First-principles data

Within DFT (PBE), Hf2Ti3Mo3N8 (#6) is found to have a ΔHf of -1.16 eV/atom. KScHf2O6 (#38) was studied in MACE-MPA-0+D3(BJ) (machine-learned potential), where its ΔHf equals -3.34 eV/atom. Within DFT (PBE), Sb2FeGaO6 (R3) is found to have a ΔHf of -1.34 eV/atom. Within DFT (PBEsol), Li2PbZrSe4 (#25) is found to have a ΔHf of -1.05 eV/atom. ZrTi3Si4 (#25) was studied in SevenNet-l3i5 (machine-learned potential) (remark: doubtful: it relaxed to a cell whose proportions differ from the given one's by over 8%), where its ΔHf equals -0.54 eV/atom. Within DFT (r2SCAN), HgMnSSe (R3m) (remark: doubtful: it includes the strain energy of another functional's geometry) is found to have a ΔHf of -0.51 eV/atom. When SiC (P63mc) is measured, the formation enthalpy is -66.6 kJ/mol (4H). Within DFT (PBEsol), 4H-silicon carbide (initialized in form 2 of P63mc) (remark: doubtful: it includes the strain energy of another functional's geometry) is found to have a ΔHf of -0.27 eV/atom. Experimentally, BaMgC2O6 (R-3m) has a formation enthalpy of -2.437 eV/atom (powder, 298.15 K, temperature dependence of the solubility product). norsethite BaMgC2O6 (#166) (initial space group R32) was studied in MACE-MPA-0 (machine-learned potential), where its ΔHf equals -2.33 eV/atom.